## TaAu (P4/nmm)
RPA@r2SCAN results
ΔEf: -0.07 eV atom⁻¹

## hexagonal diamond Sn (P63/mmc), -1.5% biaxial strain in the (0001) plane, other dimensions held
GFN1-xTB (tight binding) results
lowest q = 0 optical phonon frequency ν_opt (minus sign if imaginary): 16.17 cm⁻¹

## L10 IrV, +0.5% biaxial strain in the (100) plane
revTPSS results
average volume per atom: 13.6 Å3/atom
lab value: unstrained IrV (P4/mmm): volume 13.79 Å³/atom (diffraction)

## CaZn3Ga (I4mm)
HISS+SOC results
density of states within about 0.2 eV of the Fermi energy: 0.312 states/eV per atom